Relaxed structures from a DFT study of Rh on Hf's site in HfO2 (P42/nmc)

They can include metastable forms and reference structures, such as a clean host or a free molecule. Learned potentials proposed many of the starting structures, and made any amorphous part.

A periodic cell (Hf19O40Rh, charge +6, atomic moments summing to 2.8 μB), relaxed in r2SCAN with forces of up to 0.69 eV/Å left:
60
Lattice="3.5764 7.1528 -5.2019 3.5764 7.1528 5.2019 7.1528 -3.5764 -5.2019" pbc="T T T"
O 9.951 2.867 -7.977
O 9.957 5.932 -7.969
O 7.961 4.424 -7.596
Hf 9.605 4.406 -6.42
O 6.133 2.703 -5.455
O 6.219 6.163 -5.481
O 13.396 9.999 -5.383
O 9.864 2.642 -5.321
O 9.849 6.189 -5.323
O 7.97 0.979 -5.062
O 8.037 4.417 -5.026
O 11.785 7.996 -4.965
O 7.938 8.005 -4.92
Hf 7.918 -0.765 -4.046
Hf 4.434 2.817 -4.003
Hf 4.466 6.237 -4.038
Hf 7.978 6.204 -3.999
Hf 8.105 9.836 -4.036
Hf 7.941 2.679 -3.932
Hf 11.68 9.857 -3.909
Hf 11.551 6.324 -3.761
O 6.104 9.446 -3.087
O 2.724 2.525 -2.964
O 9.876 9.846 -2.902
O 6.181 2.584 -2.823
O 9.745 6.38 -2.778
O 6.172 6.645 -2.82
O 9.653 2.692 -2.724
O 4.524 4.485 -2.56
O 7.893 4.573 -2.474
O 7.809 11.481 -2.526
O 8.016 0.751 -2.431
O 11.745 8.068 -2.414
O 8.143 8.334 -2.333
O 4.476 0.515 -2.25
Rh 6.425 8.263 -1.677
Hf 2.82 4.581 -1.358
Hf 9.663 4.564 -1.382
Hf 9.656 11.581 -1.444
Hf 6.251 0.708 -1.31
Hf 2.685 0.928 -1.262
Hf 6.227 4.162 -1.348
Hf 9.981 8.081 -1.33
Hf 6.134 11.781 -1.253
O 4.609 7.941 -1.017
O 6.504 9.761 -0.512
O 6.244 2.484 -0.252
O 2.832 2.828 -0.346
O 9.877 6.226 -0.21
O 7.073 7.202 -0.179
O 4.745 4.618 0.087
O 7.898 11.67 0.078
O 7.827 4.489 0.151
O 8.204 7.954 0.348
O 1.11 0.95 0.395
O 4.605 8.002 0.436
Hf 4.271 6.143 1.445
Hf 8.06 6.084 1.502
O 6.131 6.065 2.241
O 4.374 8.038 2.894

A periodic cell (Hf19O40Rh, charge -1), relaxed in r2SCAN with forces of up to 0.18 eV/Å left:
60
Lattice="3.5764 7.1528 -5.2019 3.5764 7.1528 5.2019 7.1528 -3.5764 -5.2019" pbc="T T T"
O 9.812 2.763 -8.044
O 8.149 4.646 -7.454
Hf 10.086 4.476 -6.546
Hf 6.425 4.416 -6.409
O 6.493 6.331 -5.664
O 6.215 2.598 -5.504
O 10.013 2.721 -5.516
O 13.366 9.777 -5.459
O 9.851 6.164 -5.385
O 4.634 4.599 -5.062
O 8.002 4.383 -4.856
O 8.255 8.083 -4.886
O 8.257 0.936 -4.81
O 11.526 7.971 -4.768
Hf 4.462 2.764 -4.088
Hf 8.221 -0.95 -3.982
Hf 7.997 6.259 -3.999
Hf 11.675 9.851 -4.004
Hf 4.441 6.242 -3.853
Hf 8.17 9.812 -3.866
Hf 4.726 -0.859 -3.75
Hf 8.112 2.664 -3.74
Hf 11.494 6.22 -3.739
O 6.265 5.849 -3.122
O 6.369 10.232 -3.09
O 6.21 2.716 -2.95
O 10.017 2.655 -2.941
O 6.535 -0.903 -2.768
O 9.673 6.257 -2.776
O 9.959 9.735 -2.837
O 4.289 4.368 -2.475
O 8.358 11.722 -2.48
O 4.661 0.785 -2.283
O 4.735 8.015 -2.332
O 7.883 8.075 -2.334
O 8.126 1.125 -2.16
O 8.097 4.255 -2.203
O 11.624 7.824 -2.198
Hf 2.747 0.878 -1.561
Hf 6.146 4.379 -1.516
Hf 6.51 11.704 -1.507
Hf 9.681 8.005 -1.354
Hf 6.391 0.861 -1.168
Hf 2.635 4.463 -1.198
Hf 9.826 4.486 -1.183
Rh 6.308 8.043 -0.943
O 5.969 6.1 -0.572
O 6.638 9.989 -0.536
O 2.616 2.559 -0.416
O 6.41 2.732 -0.262
O 9.944 6.329 -0.174
O 4.433 4.319 0.146
O 0.822 0.813 0.313
O 8.017 7.969 0.257
O 4.606 8.11 0.268
O 8.219 4.557 0.384
Hf 4.6 6.151 1.096
O 6.349 6.52 2.052
O 6.29 9.597 2.089
O 4.408 8.174 2.937

A periodic cell (Hf19O40Rh, charge -2, atomic moments summing to 1 μB), relaxed in r2SCAN with forces of up to 0.26 eV/Å left:
60
Lattice="3.5764 7.1528 -5.2019 3.5764 7.1528 5.2019 7.1528 -3.5764 -5.2019" pbc="T T T"
O 9.741 2.318 -8.236
O 8.117 4.398 -7.549
Hf 6.284 4.493 -6.563
Hf 9.789 4.591 -6.393
O 9.772 2.69 -5.585
O 6.375 6.281 -5.591
O 6.428 2.739 -5.543
O 9.637 6.411 -5.536
O 13.438 9.804 -5.536
O 8.015 0.887 -4.872
O 4.595 4.469 -4.931
O 8.107 4.512 -4.885
O 11.471 8.078 -4.915
O 7.964 8.187 -4.944
Hf 8.001 -0.923 -3.961
Hf 8.073 6.382 -3.997
Hf 11.576 9.904 -3.976
Hf 4.393 2.699 -3.91
Hf 8.039 2.721 -3.898
Hf 4.399 6.235 -3.904
Hf 11.666 6.316 -3.873
Hf 8.05 9.934 -3.878
O 9.901 2.694 -2.98
O 6.281 5.996 -3.019
O 9.801 5.988 -2.97
O 6.261 -0.837 -2.907
O 6.21 2.55 -2.949
O 6.197 9.813 -2.891
O 9.86 9.875 -2.925
O 2.683 2.65 -2.783
O 4.217 7.842 -2.403
O 8.217 7.969 -2.394
O 4.393 0.816 -2.336
O 8.077 0.928 -2.283
O 8.021 4.211 -2.259
O 4.457 4.4 -2.295
O 11.533 7.843 -2.277
O 8.018 11.443 -2.265
Rh 6.219 7.966 -1.911
Hf 6.244 1.01 -1.376
Hf 9.866 4.427 -1.433
Hf 2.631 4.489 -1.337
Hf 6.248 4.599 -1.303
Hf 6.258 11.539 -1.265
Hf 2.69 0.976 -1.236
Hf 9.823 8.069 -1.196
O 6.218 2.765 -0.315
O 9.902 6.189 -0.331
O 6.223 6.37 -0.35
O 2.612 2.741 -0.239
O 6.233 9.951 -0.066
O 0.942 0.846 0.242
O 4.439 4.527 0.29
O 8.037 4.522 0.251
O 8.301 8.083 0.34
O 4.191 8.169 0.3
Hf 4.5 6.392 1.17
Hf 8.041 6.315 1.269
O 6.242 6.052 2.197
O 4.564 7.958 2.839

A periodic cell (Hf19O40Rh, charge -2, atomic moments summing to 1 μB), relaxed in r2SCAN with forces of up to 0.21 eV/Å left:
60
Lattice="3.5764 7.1528 -5.2019 3.5764 7.1528 5.2019 7.1528 -3.5764 -5.2019" pbc="T T T"
O 9.901 2.726 -8.096
O 8.118 4.527 -7.524
Hf 6.384 4.425 -6.452
Hf 9.98 4.478 -6.548
O 9.62 2.699 -5.576
O 6.165 6.295 -5.565
O 6.259 2.606 -5.534
O 9.728 6.257 -5.544
O 13.34 9.745 -5.495
O 4.502 4.422 -4.977
O 7.995 8.039 -5.04
O 7.908 4.481 -4.882
O 8.084 0.831 -4.848
O 11.248 8.123 -4.771
Hf 4.516 2.682 -3.896
Hf 8.128 2.665 -3.916
Hf 4.535 6.207 -3.929
Hf 8.089 6.311 -3.933
Hf 11.635 6.295 -3.932
Hf 8.134 9.779 -3.948
Hf 11.708 9.871 -3.874
Hf 8.195 -0.949 -3.843
O 6.283 2.728 -2.956
O 6.303 5.968 -3.029
O 6.387 10.126 -2.984
O 6.353 -0.898 -2.913
O 2.692 2.584 -2.938
O 9.917 2.619 -2.942
O 9.846 6.175 -2.898
O 9.898 9.925 -2.896
O 8.145 8.059 -2.547
O 4.585 0.937 -2.393
O 8.132 4.324 -2.295
O 4.406 4.401 -2.338
O 11.643 7.998 -2.293
O 4.618 8.096 -2.257
O 8.241 11.781 -2.343
O 8.066 0.998 -2.247
Hf 6.291 4.471 -1.456
Hf 6.409 11.648 -1.467
Hf 2.794 0.863 -1.43
Hf 9.773 8.011 -1.41
Hf 6.316 0.93 -1.269
Hf 9.881 4.435 -1.27
Hf 2.665 4.431 -1.203
Rh 6.179 8.082 -0.77
O 2.565 2.572 -0.327
O 6.077 2.763 -0.349
O 6.132 6.089 -0.317
O 9.72 6.278 -0.346
O 5.966 10.077 -0.305
O 8.082 4.449 0.289
O 4.222 4.464 0.316
O 8 8.066 0.258
O 0.695 0.867 0.38
O 4.178 8.022 0.389
Hf 4.603 6.218 1.298
Hf 8.18 6.241 1.262
O 6.394 6.4 2.232
O 4.501 7.98 2.946

A periodic cell (Hf19O40Rh, charge -2, atomic moments summing to 1 μB), relaxed in r2SCAN with forces of up to 0.15 eV/Å left:
60
Lattice="3.5764 7.1528 -5.2019 3.5764 7.1528 5.2019 7.1528 -3.5764 -5.2019" pbc="T T T"
O 9.741 2.63 -7.998
O 8.186 4.678 -7.441
Hf 10.039 4.508 -6.515
Hf 6.451 4.41 -6.391
O 6.59 6.319 -5.707
O 6.323 2.602 -5.478
O 9.916 2.742 -5.479
O 9.787 6.245 -5.42
O 13.4 9.744 -5.417
O 4.704 4.584 -5.028
O 8.168 8.181 -4.958
O 8.235 0.905 -4.776
O 8.015 4.428 -4.804
O 11.495 7.978 -4.768
Hf 4.472 2.722 -4.066
Hf 8.225 -1.051 -4.031
Hf 7.985 6.365 -4.023
Hf 11.67 9.851 -4.016
Hf 8.106 2.667 -3.756
Hf 4.391 6.232 -3.808
Hf 11.468 6.213 -3.752
Hf 8.208 9.835 -3.81
Hf 4.754 -0.846 -3.748
O 6.265 5.881 -3.123
O 6.35 10.192 -3.092
O 6.213 2.689 -2.913
O 10.006 2.666 -2.909
O 6.549 -0.777 -2.785
O 9.665 6.152 -2.79
O 10.015 9.817 -2.798
O 4.287 4.341 -2.451
O 4.519 7.97 -2.489
O 8.355 11.733 -2.453
O 8.046 8.091 -2.425
O 4.624 0.834 -2.308
O 11.599 7.771 -2.192
O 8.147 1.193 -2.11
O 8.072 4.192 -2.145
Hf 2.73 0.88 -1.538
Hf 6.135 4.403 -1.509
Hf 6.508 11.682 -1.501
Hf 9.731 7.985 -1.315
Hf 6.367 0.92 -1.224
Hf 9.847 4.43 -1.242
Hf 2.61 4.501 -1.183
Rh 6.309 8.048 -0.875
O 5.907 6.102 -0.557
O 2.53 2.586 -0.471
O 6.708 9.988 -0.528
O 6.382 2.776 -0.224
O 10.028 6.239 -0.215
O 0.949 0.713 0.195
O 4.356 4.341 0.188
O 8.229 7.964 0.281
O 4.455 8.124 0.253
O 8.27 4.555 0.398
Hf 4.59 6.204 1.121
O 6.37 6.507 2.026
O 6.269 9.576 2.043
O 4.429 8.103 2.866

A periodic cell (Hf19O40Rh, charge -2, atomic moments summing to 3 μB), relaxed in r2SCAN with forces of up to 0.11 eV/Å left:
60
Lattice="3.5764 7.1528 -5.2019 3.5764 7.1528 5.2019 7.1528 -3.5764 -5.2019" pbc="T T T"
O 9.828 2.602 -8.092
O 8.129 4.543 -7.512
Hf 9.951 4.49 -6.552
Hf 6.391 4.427 -6.429
O 9.717 6.264 -5.603
O 6.406 2.6 -5.527
O 9.836 2.732 -5.525
O 6.427 6.287 -5.539
O 13.469 9.709 -5.476
O 8.137 8.141 -5.02
O 4.693 4.442 -4.918
O 8.253 0.878 -4.808
O 8.009 4.451 -4.847
O 11.407 8.031 -4.827
Hf 8.117 -1.014 -4.011
Hf 4.496 2.631 -3.955
Hf 8.094 6.344 -4.019
Hf 11.673 9.841 -3.957
Hf 4.492 6.205 -3.865
Hf 11.704 6.255 -3.862
Hf 8.113 9.859 -3.881
Hf 8.115 2.668 -3.841
O 6.376 -0.793 -2.963
O 6.337 6.067 -2.966
O 9.832 6.146 -2.959
O 2.765 2.638 -2.865
O 6.25 2.672 -2.916
O 9.982 2.683 -2.906
O 9.938 9.852 -2.89
O 6.287 9.998 -2.932
O 4.453 8.001 -2.511
O 8.149 8.055 -2.518
O 4.528 0.868 -2.387
O 4.456 4.493 -2.305
O 11.653 7.912 -2.265
O 8.194 11.575 -2.308
O 8.116 1.103 -2.192
O 8.111 4.268 -2.225
Hf 2.751 0.88 -1.374
Hf 6.276 4.519 -1.401
Hf 9.81 8.006 -1.376
Hf 6.382 11.568 -1.39
Hf 6.31 0.963 -1.299
Hf 9.91 4.394 -1.312
Rh 6.305 8.055 -1.302
Hf 2.677 4.471 -1.22
O 10.057 6.24 -0.386
O 2.672 2.615 -0.303
O 6.312 2.805 -0.282
O 6.336 6.121 -0.181
O 6.283 9.978 -0.152
O 0.936 0.769 0.183
O 8.231 8.011 0.234
O 4.39 8.087 0.245
O 4.365 4.48 0.297
O 8.345 4.483 0.337
Hf 4.568 6.302 1.224
Hf 8.097 6.266 1.314
O 6.306 6.307 2.309
O 4.545 8.077 2.825

A periodic cell (Hf47O96Rh, charge -1), relaxed in r2SCAN:
144
Lattice="0 -7.1528 10.4038 7.1528 -10.7293 0 7.1528 10.7293 0" pbc="T T T"
O 4.479 -6.275 0.299
O 8.041 -6.269 0.276
O 4.491 -2.685 0.271
O 8.048 -2.693 0.309
O 11.668 -2.691 0.312
O 0.921 0.885 0.282
O 4.48 0.894 0.283
O 8.085 0.872 0.299
O 11.63 0.889 0.298
O 4.511 4.45 0.273
O 8.067 4.462 0.301
O 8.044 8.045 0.273
Hf 8.089 -8.072 1.293
Hf 4.482 -4.46 1.288
Hf 8.032 -4.501 1.298
Hf 11.642 -4.503 1.289
Hf 0.943 -0.893 1.294
Hf 4.425 -0.889 1.287
Hf 8.03 -0.901 1.325
Hf 11.651 -0.9 1.316
Hf 4.41 2.666 1.303
Hf 8.016 2.663 1.306
Hf 11.636 2.666 1.326
Hf 8.025 6.271 1.293
O 9.825 -7.707 2.203
O 2.687 -1.241 2.191
O 6.313 -8.096 2.306
O 2.68 -4.548 2.281
O 6.258 -4.477 2.293
O 9.84 -4.393 2.286
O 9.841 -0.858 2.304
O 6.205 -0.847 2.306
O 13.472 -0.833 2.305
O 6.198 2.613 2.297
O 9.826 2.64 2.298
O 6.256 6.25 2.293
O 8.225 -9.824 2.904
O 4.481 -6.329 2.893
O 8.009 -6.151 2.905
O 0.86 -2.784 2.891
O 4.51 -2.789 2.891
O 8.031 -2.614 2.904
O 11.652 -2.605 2.904
O 4.279 0.886 2.909
O 8.003 0.884 2.909
O 11.66 0.904 2.908
O 8.015 4.4 2.893
O 4.497 4.56 2.893
Hf 6.385 -9.827 3.819
Hf 9.828 -6.214 3.825
Hf 2.691 -2.727 3.817
Hf 6.122 0.889 3.814
Hf 2.666 -6.277 3.859
Hf 6.253 -6.258 3.931
Hf 6.253 -2.671 3.933
Hf 9.849 -2.665 3.867
Hf 13.433 -2.669 3.94
Hf 9.831 0.893 3.894
Hf 6.238 4.461 3.938
Rh 2.669 0.895 4.292
O 6.324 -11.568 4.905
O 6.303 -8.084 4.91
O 9.859 -7.877 4.914
O 2.64 -4.513 4.897
O 6.238 -4.463 4.904
O 13.404 -4.472 4.898
O 9.852 -4.428 4.913
O 2.597 -1.053 4.881
O 9.812 -0.914 4.904
O 6.191 -0.848 4.914
O 6.168 2.625 4.901
O 9.847 2.7 4.895
O 4.405 -9.841 5.499
O 8.164 -9.816 5.525
O 4.518 -6.27 5.489
O 7.986 -6.214 5.509
O 11.707 -6.218 5.511
O 0.788 -2.726 5.512
O 4.494 -2.708 5.495
O 7.985 -2.664 5.5
O 11.674 -2.649 5.497
O 4.318 0.878 5.535
O 8.108 0.899 5.502
O 7.981 4.432 5.487
Hf 8.065 -11.667 6.477
Hf 4.48 -8.068 6.481
Hf 8.068 -7.993 6.502
Hf 11.609 -8.002 6.484
Hf 0.886 -4.505 6.484
Hf 4.49 -4.492 6.495
Hf 8.06 -4.437 6.51
Hf 11.629 -4.435 6.496
Hf 4.481 -0.938 6.514
Hf 8.066 -0.871 6.496
Hf 11.636 -0.867 6.508
Hf 8.046 2.655 6.508
O 9.837 -11.661 7.502
O 6.265 -11.608 7.503
O 2.692 -8.028 7.489
O 6.27 -8.036 7.503
O 9.841 -8.044 7.521
O 2.682 -4.472 7.484
O 6.271 -4.455 7.511
O 9.848 -4.477 7.511
O 13.409 -4.469 7.515
O 6.274 -0.903 7.505
O 9.845 -0.861 7.508
O 6.252 2.661 7.501
O 8.049 -13.41 8.089
O 4.486 -9.818 8.085
O 8.058 -9.839 8.107
O 0.885 -6.259 8.085
O 8.062 -6.267 8.102
O 11.621 -6.281 8.097
O 4.485 -6.236 8.087
O 4.483 -2.681 8.089
O 8.075 -2.686 8.101
O 11.625 -2.679 8.1
O 4.473 0.856 8.111
O 8.051 0.908 8.089
Hf 6.266 -13.431 9.104
Hf 2.694 -9.846 9.091
Hf 6.277 -9.842 9.102
Hf 9.84 -9.845 9.106
Hf 2.685 -6.261 9.065
Hf 6.27 -6.276 9.1
Hf 9.843 -6.282 9.131
Hf 13.4 -6.266 9.099
Hf 2.685 -2.685 9.084
Hf 6.279 -2.7 9.104
Hf 9.848 -2.7 9.132
Hf 6.253 0.895 9.109
O 6.26 -15.215 10.109
O 6.26 -11.635 10.103
O 9.858 -11.64 10.1
O 6.284 -8.051 10.109
O 9.865 -8.071 10.121
O 2.704 -8.037 10.073
O 13.407 -8.043 10.106
O 2.694 -4.487 10.078
O 6.325 -4.49 10.102
O 9.846 -4.484 10.117
O 6.283 -0.907 10.104
O 9.855 -0.893 10.098

A periodic cell (Hf47O96Rh, charge +1, atomic moments summing to 1.9 μB), relaxed in r2SCAN with forces of up to 0.12 eV/Å left:
144
Lattice="0 -7.1528 10.4038 7.1528 -10.7293 0 7.1528 10.7293 0" pbc="T T T"
O 8.047 -6.241 0.241
O 4.48 4.487 0.241
O 8.04 8.028 0.249
O 4.465 -6.285 0.291
O 4.476 -2.707 0.25
O 8.009 -2.678 0.293
O 11.681 -2.675 0.295
O 0.942 0.898 0.326
O 4.439 0.893 0.327
O 8.04 0.878 0.281
O 11.636 0.887 0.277
O 8.039 4.447 0.291
Hf 8.097 -8.012 1.265
Hf 4.492 -4.48 1.282
Hf 8.028 -4.478 1.273
Hf 11.646 -4.477 1.269
Hf 0.946 -0.926 1.266
Hf 4.42 -0.928 1.272
Hf 8.007 -0.893 1.308
Hf 11.663 -0.89 1.304
Hf 4.418 2.721 1.26
Hf 8.007 2.653 1.309
Hf 11.662 2.656 1.313
Hf 8.024 6.254 1.281
O 9.836 -7.704 2.186
O 2.681 -1.25 2.186
O 6.338 -8.155 2.318
O 2.681 -4.523 2.298
O 6.264 -4.476 2.298
O 9.838 -4.428 2.29
O 9.836 -0.853 2.283
O 6.185 -0.799 2.326
O 13.489 -0.777 2.316
O 6.178 2.557 2.313
O 9.834 2.638 2.29
O 6.254 6.255 2.304
O 4.499 -6.341 2.884
O 8.005 -6.178 2.874
O 0.849 -2.774 2.87
O 4.515 -2.775 2.872
O 8.023 -2.602 2.887
O 11.654 -2.593 2.886
O 8.018 0.891 2.893
O 11.653 0.898 2.891
O 8.013 4.383 2.882
O 4.513 4.545 2.871
O 8.3 -9.824 3.005
O 4.215 0.866 3.007
Hf 9.833 -6.177 3.8
Hf 2.685 -2.774 3.799
Hf 9.836 0.892 3.844
Hf 6.329 -9.833 3.869
Hf 2.677 -6.313 3.861
Hf 6.266 -6.26 3.92
Hf 6.251 -2.68 3.917
Hf 13.426 -2.686 3.919
Hf 9.841 -2.633 3.861
Hf 6.19 0.888 3.868
Hf 6.245 4.468 3.921
Rh 2.681 0.891 4.266
O 9.898 -8.02 4.78
O 2.609 -0.923 4.777
O 6.389 -11.605 4.915
O 6.349 -8.062 4.93
O 2.676 -4.554 4.882
O 6.255 -4.47 4.912
O 13.413 -4.474 4.915
O 9.841 -4.394 4.884
O 6.163 -0.882 4.931
O 9.82 -0.872 4.909
O 6.129 2.657 4.916
O 9.853 2.652 4.907
O 4.537 -9.847 5.46
O 8.201 -9.814 5.548
O 4.515 -6.289 5.486
O 8.113 -6.245 5.482
O 11.582 -6.228 5.485
O 0.936 -2.719 5.475
O 4.392 -2.697 5.47
O 8.005 -2.653 5.482
O 11.671 -2.641 5.481
O 7.981 0.901 5.461
O 7.997 4.422 5.481
O 4.311 0.87 5.55
Hf 8.017 -11.682 6.502
Hf 4.461 -8.076 6.483
Hf 11.649 -7.995 6.509
Hf 0.893 -4.511 6.486
Hf 4.467 -4.5 6.489
Hf 8.057 -4.436 6.489
Hf 11.614 -4.434 6.488
Hf 4.525 -0.957 6.545
Hf 8.063 -0.867 6.486
Hf 11.614 -0.868 6.508
Hf 8.052 2.653 6.51
Hf 7.997 -7.99 6.55
O 6.243 -11.636 7.514
O 9.834 -11.647 7.458
O 9.835 -8.054 7.462
O 2.687 -8.026 7.491
O 6.225 -8.04 7.533
O 6.267 -4.457 7.498
O 9.835 -4.519 7.501
O 13.403 -4.463 7.504
O 2.68 -4.442 7.482
O 6.298 -0.913 7.528
O 9.833 -0.873 7.504
O 6.268 2.682 7.517
O 8.036 -13.388 8.063
O 4.464 -9.841 8.066
O 8.026 -9.828 8.099
O 8.028 -6.305 8.09
O 11.631 -6.298 8.085
O 0.892 -6.235 8.094
O 4.467 -6.216 8.097
O 4.492 -2.651 8.067
O 8.076 -2.718 8.084
O 11.602 -2.703 8.083
O 4.489 0.869 8.098
O 8.054 0.908 8.067
Hf 6.249 -13.428 9.085
Hf 2.681 -9.865 9.092
Hf 6.249 -9.838 9.117
Hf 9.833 -9.825 9.062
Hf 2.68 -6.254 9.091
Hf 6.243 -6.267 9.117
Hf 9.834 -6.275 9.094
Hf 13.408 -6.257 9.106
Hf 2.684 -2.657 9.059
Hf 6.288 -2.699 9.092
Hf 9.838 -2.716 9.128
Hf 6.264 0.896 9.117
O 6.266 -15.202 10.113
O 6.241 -11.641 10.107
O 9.843 -11.601 10.08
O 2.684 -8.054 10.067
O 9.848 -8.066 10.088
O 6.239 -8.05 10.125
O 13.434 -8.04 10.114
O 2.692 -4.456 10.06
O 6.264 -4.478 10.11
O 9.826 -4.5 10.109
O 6.278 -0.908 10.112
O 9.828 -0.913 10.106

A periodic cell (Hf47O96Rh, charge +3, atomic moments summing to 1.9 μB), relaxed in r2SCAN:
144
Lattice="0 -7.1528 10.4038 7.1528 -10.7293 0 7.1528 10.7293 0" pbc="T T T"
O 7.99 -6.142 0.239
O 8 -2.644 0.239
O 7.996 7.914 0.237
O 4.502 -6.289 0.299
O 4.421 -2.66 0.265
O 11.637 -2.652 0.296
O 4.362 0.901 0.28
O 8.001 0.911 0.254
O 11.689 0.885 0.284
O 8.024 4.45 0.27
O 4.347 4.46 0.256
O 0.855 0.889 0.416
Hf 7.995 -7.933 1.164
Hf 4.475 -4.474 1.239
Hf 11.617 -4.465 1.219
Hf 0.838 -1.013 1.168
Hf 8.052 -4.382 1.303
Hf 4.517 -0.89 1.293
Hf 8.05 -0.869 1.276
Hf 11.638 -0.89 1.33
Hf 4.499 2.7 1.28
Hf 8.061 2.663 1.3
Hf 11.639 2.661 1.333
Hf 8.066 6.179 1.348
O 2.587 -0.53 2.233
O 9.737 -8.355 2.259
O 2.724 -4.456 2.347
O 6.231 -4.417 2.306
O 9.864 -4.422 2.297
O 6.285 -0.893 2.314
O 9.815 -0.931 2.289
O 6.275 2.757 2.291
O 9.822 2.778 2.31
O 6.223 6.25 2.307
O 6.345 -8.284 2.376
O 13.492 -0.639 2.365
O 8.077 -6.319 2.841
O 0.929 -2.601 2.84
O 4.415 -2.527 2.842
O 8.057 0.928 2.846
O 4.404 4.359 2.839
O 4.558 -6.358 2.896
O 8.052 -2.71 2.872
O 11.701 -2.546 2.902
O 4.597 0.918 2.892
O 11.486 0.913 2.853
O 8.057 4.549 2.914
Rh 2.817 0.891 3.606
Hf 6.243 -2.706 3.843
Hf 6.225 4.475 3.845
Hf 2.716 -6.282 3.907
Hf 6.3 -6.295 3.927
Hf 9.841 -6.282 3.939
Hf 2.705 -2.718 3.941
Hf 9.855 -2.691 3.882
Hf 13.448 -2.682 3.922
Hf 9.752 0.883 3.926
Hf 5.993 -9.845 3.962
Hf 6.329 0.882 4.013
O 8.125 -9.851 4.158
O 3.017 -0.687 4.735
O 10.155 -8.269 4.756
O 2.767 -4.473 4.909
O 6.381 -4.499 4.891
O 9.883 -4.5 4.88
O 13.507 -4.465 4.91
O 6.406 -0.976 4.9
O 9.887 -0.893 4.913
O 9.902 2.66 4.923
O 6.408 2.756 4.901
O 6.286 -11.65 4.993
O 6.298 -8.05 5.002
O 4.484 -2.69 5.445
O 4.514 -9.849 5.477
O 4.5 -6.251 5.498
O 8.202 -6.334 5.47
O 11.627 -6.276 5.458
O 8.177 -2.708 5.484
O 11.631 -2.722 5.493
O 1.045 -2.647 5.459
O 8.08 0.89 5.472
O 8.194 4.482 5.536
O 8.098 -9.851 5.606
O 4.936 0.89 5.628
Hf 11.648 -8.078 6.493
Hf 4.379 -8.025 6.515
Hf 0.863 -4.495 6.517
Hf 4.408 -4.464 6.523
Hf 8.025 -4.461 6.467
Hf 11.59 -4.501 6.523
Hf 4.487 -0.88 6.477
Hf 8.015 -0.921 6.485
Hf 11.548 -0.942 6.506
Hf 8.007 2.698 6.519
Hf 7.916 -11.738 6.628
Hf 7.913 -7.968 6.64
O 9.807 -11.633 7.407
O 9.812 -8.08 7.425
O 2.634 -8.043 7.54
O 9.794 -4.563 7.511
O 6.241 -4.533 7.496
O 13.385 -4.461 7.52
O 2.638 -4.384 7.519
O 6.263 -0.949 7.529
O 9.787 -0.935 7.534
O 6.151 -11.663 7.582
O 6.142 -8.024 7.596
O 6.254 2.715 7.557
O 7.956 -9.833 8.031
O 7.981 -13.342 8.071
O 4.398 -9.853 8.062
O 7.988 -6.358 8.088
O 11.607 -6.272 8.089
O 0.864 -6.213 8.139
O 4.375 -6.22 8.097
O 8.02 -2.765 8.068
O 4.456 -2.692 8.055
O 11.554 -2.737 8.09
O 4.435 0.87 8.1
O 8.004 0.869 8.055
Hf 9.783 -9.797 9.049
Hf 6.182 -13.381 9.118
Hf 2.621 -9.885 9.083
Hf 6.152 -9.807 9.116
Hf 13.371 -6.276 9.137
Hf 6.168 -6.24 9.097
Hf 9.812 -6.245 9.072
Hf 2.667 -2.659 9.064
Hf 6.228 -2.696 9.065
Hf 9.786 -2.712 9.107
Hf 6.226 0.84 9.092
Hf 2.623 -6.273 9.172
O 6.299 -15.177 10.139
O 6.161 -11.584 10.123
O 9.824 -11.57 10.058
O 2.551 -8.106 10.118
O 13.466 -8.096 10.139
O 9.826 -8.03 10.08
O 6.142 -4.467 10.121
O 9.849 -4.498 10.131
O 2.542 -4.429 10.102
O 6.151 -0.948 10.102
O 9.858 -0.94 10.135
O 6.154 -8.02 10.152
